Simulation summary

When CrGa [Pm-3m] (+1.6% uniaxial strain along [111]) is calculated with PBEsol, the cell volume per atom is 13.8 Å^3/atom. In the lab, unstrained CrGa (R-3m) shows a volume of 13.78 Å³/atom (diffraction).

We ran HSE06 on delafossite AgInO2 and found that its cell volume per atom is 14.9 Å^3/atom. In experiments on it, the volume is 14.63 Å³/atom (diffraction).

We ran vdW-DF-C09 on SrCuGa [P63/mmc] and found that its cell volume per atom is 22.9 Å^3/atom.

When Ta5Mn4Co [P4/mmm] (pressurized to 16 GPa) is calculated with PET-OMat-S (machine-learned potential), the cell volume per atom is 13.5 Å^3/atom.

We ran MACE-MPA-0 (machine-learned potential) on ScTa5 [Cm] (at 1 GPa) and found that its cell volume per atom is 18.7 Å^3/atom.

When Hf4MnRh3 [P4/mmm] (uniaxial strain ε = +2.4% along [110]) is calculated with r2SCAN, the cell volume per atom is 16.9 Å^3/atom.

When ReSSe [Cm] is calculated with rev-vdW-DF2, the cell volume per atom is 19.1 Å^3/atom.

We ran MACE-MPA-0 (machine-learned potential) on ScAgCr2O8 [I-4m2] (pressurized to 12 GPa) and found that its cell volume per atom is 11.8 Å^3/atom.